Computed values

LAK gives Rb2Au6SnSi (R3m) an onset of strong absorption (10 per μm) of 0.923 eV, a reflectance at 589 nm of 41.80 %, a refractive index at 589 nm of 2.880, an extinction coefficient at 589 nm of 2.177, a refractive index at 193 nm of 1.178 and an extinction coefficient at 193 nm of 1.393. DD-RSH-CAM gives orthorhombic plumbous chloride a theoretical band gap of 5.47 eV. Experimentally, it has a band gap of 4.86 eV (probably a direct gap, at an unstated temperature, from optical spectra, on microcrystals embedded in NaCl).